Calculated properties

WSiC<sub>2</sub> (No. 186), neutral Si vacancy defect, 32-site supercell; PBEsol; N(E) within ~0.4 eV of E<sub>F</sub> 0.348 states/eV per atom
AuCuSn<sub>2</sub>(11-20) slab (No. 187), 6.5 Å thick film; PBE; E<sub>vac</sub> − E<sub>F</sub> 4.21 eV
ordered GaSe<sub>0.875</sub>S<sub>0.125</sub> (No. 8); HSE06@PBE; calculated direct gap E<sub>g</sub>,dir 1.575 eV
Ge<sub>2</sub>SiC (No. 156), Mn on the Si site (next to 4 C), site fraction 1/8; PBEsol; unit-cell parameter a 3.503 Å; unit-cell edge length c 12.03 Å; mean dopant–neighbour distance over the 4 closest atoms 2.169 Å; ΔV/V (per-atom volumes) -0.019 %
Bi<sub>2</sub>Sb<sub>4</sub>Te<sub>9</sub>, free-standing 2D crystal; PBEsol; electron affinity (EA) 4.37 eV
HfPtSe<sub>3</sub>Te (No. 6); r²SCAN+D3(BJ); N(E) within ~0.2 eV of E<sub>F</sub> 0.103 states/eV per atom
Ni<sub>2</sub>InBi(100) slab (No. 31), 8.0 Å thick film; PBEsol; average nearest-neighbour interatomic distance 2.546 Å; film thickness (nucleus to nucleus) 6.333 Å; shortest interatomic distance d<sub>min</sub> 2.471 Å
GaAl<sub>5</sub>N<sub>6</sub> (No. 156), neutral N vacancy defect (site 1 of 6), 48-site supercell; rSCAN (remark: doubtful: the moment doesn't fit the electron count, so bands are partly filled on this k-mesh); calculated maximum bandgap in the neighbourhood of the Fermi energy 2.309 eV; calculated HOMO-LUMO energy gap ΔE<sub>HL</sub> 0.000 eV
GeSi<sub>13</sub> (No. 160); MACE-MPA-0 (machine-learned potential); single-crystal elastic constant C44 42.12 GPa; ν<sub>VRH</sub> 0.261; Vickers hardness predicted by an empirical model 7.288 GPa
FeSi (iron monosilicide), (10-10)-oriented film, roughly 7 Å in thickness, outermost Si sites occupied by Ge; PBE; N(E) within ~0.2 eV of E<sub>F</sub> 0.866 states/eV per atom; spin polarization near E<sub>F</sub> -31.51 %; largest local magnetic moment (spin contribution) 1.577 μ_B
PbBi(010) slab (No. 11), 17.9 Å thick film; PBEsol; surface energy per unit area 0.41 J m-2
TiNbO<sub>4</sub> (No. 119); LDA; N(E) within ~0.2 eV of E<sub>F</sub> 0.687 states/eV per atom; spin polarization near E<sub>F</sub> 15.24 %; largest local magnetic moment (spin contribution) 0.136 μ_B
TaW<sub>3</sub>GeSi<sub>7</sub> (No. 8), neutral Si vacancy defect (site 6 of 7), 36-site supercell; PBE; N(E) within ~0.4 eV of E<sub>F</sub> 0.314 states/eV per atom
diamond-cubic germanium(111) slab, H-terminated 16.6 Å slab; LDA; electron affinity (EA) 3.42 eV
β-AlGaO<sub>3</sub>(100) slab, 17.7 Å thick film; PBE; electron affinity (EA) 3.76 eV
Mg<sub>2</sub>SnBr<sub>6</sub> (No. 12), free-standing 2D crystal, 1L; PBE+D3(BJ); ionization potential (IP) 6.31 eV
NaNCO(11-20) slab (No. 160), 3.5 Å thick film; r2SCAN; average nearest-neighbour interatomic distance 1.456 Å; film thickness (nucleus to nucleus) 1.927 Å; shortest interatomic distance d<sub>min</sub> 1.185 Å
ordered Ba<sub>0.5</sub>Sr<sub>0.5</sub>TiO<sub>3</sub> (No. 225); AM05; cell volume per atom 12.3 Å3/atom
NbTi<sub>3</sub>Si<sub>4</sub> (No. 47), neutral Nb vacancy defect, relative to the pure elements, supercell of 32 atoms; revPBE (remark: doubtful: it includes the strain energy of another functional's geometry); E<sub>form</sub> 1.50 eV
thortveitite-type Mg2As2O7 (C2/m), (110) surface, 5.1 Å film; PBEsol (remark: doubtful: the cells may differ in a second way, such as a distortion that only some of them made, so their differences needn't come from the stated change); calculated E<sub>gap</sub> 3.26 eV
ScHf<sub>3</sub>Al<sub>12</sub> (No. 99); PBE; N(E) within ~0.4 eV of E<sub>F</sub> 0.289 states/eV per atom
ordered AlSe<sub>0.5</sub>S<sub>0.5</sub> (No. 186); LDA; enthalpy of formation -0.84 eV/atom
ordered Bi<sub>2</sub>S<sub>1.5</sub>Te<sub>1.5</sub>(010) slab (No. 8), 8.4 Å thick film; LDA; electron affinity (EA) 4.00 eV
Ta<sub>2</sub>O<sub>5</sub> (tantala) (No. 59); r2SCAN; calculated maximum bandgap in the neighbourhood of the Fermi energy 2.755 eV; calculated HOMO-LUMO energy gap ΔE<sub>HL</sub> 2.755 eV; vs measured: Ta2O5 (phase not stated): band gap = 4.0 eV (n-type)
ordered W<sub>0.5</sub>Mo<sub>0.5</sub>S<sub>2</sub> (No. 8), free-standing 2D crystal, number of layers: 2; r²SCAN+rVV10; calculated direct gap E<sub>g</sub>,dir 1.754 eV; vs measured: bulk W0.5Mo0.5S2 (alloy, 2H, P63/mmc): smallest direct gap = 1.94 eV (80 K, reflectance spectroscopy)
Cd3HgTeS3 (Cm); SevenNet-l3i5 (machine-learned potential); cell volume per atom 28.7 Å3/atom
Cu<sub>2</sub>Zn(100) slab (No. 139), 3.9 Å thick film; WC (remark: doubtful: it includes the strain energy of another functional's geometry); surface energy per unit area 1.68 J m-2
zinc-blende boron arsenide; LDA; calculated E<sub>gap</sub> 1.13 eV; vs measured: band gap = 1.81 eV (cubic)
KFeF<sub>3</sub> (potassium iron trifluoride) (No. 140); r2SCAN (remark: doubtful: the run may have ended in a false, metastable or unconverged electronic or spin state); largest local magnetic moment (spin contribution) 3.721 μ_B; vs measured: KFeF3 (perovskite, Pm-3m): ordered moment = 4.4 μB (for Fe, neutron diffraction)
In<sub>4</sub>Ga<sub>2</sub>Se<sub>3</sub>S<sub>3</sub> (No. 8); PBE+D3; electron effective mass m* 0.24 mₑ
CdCl2 (R-3m), sheet, 2 layers; LDA; calculated direct gap E<sub>g</sub>,dir 3.459 eV; vs measured: bulk CdCl2 (R-3m): band gap = 6.4 eV (single crystal, near-normal-incidence reflectance)
ordered PtGe<sub>0.5</sub>Si<sub>0.5</sub> (No. 51); PET-MAD-S 1.6 (machine-learned potential); B<sub>0</sub> 155 GPa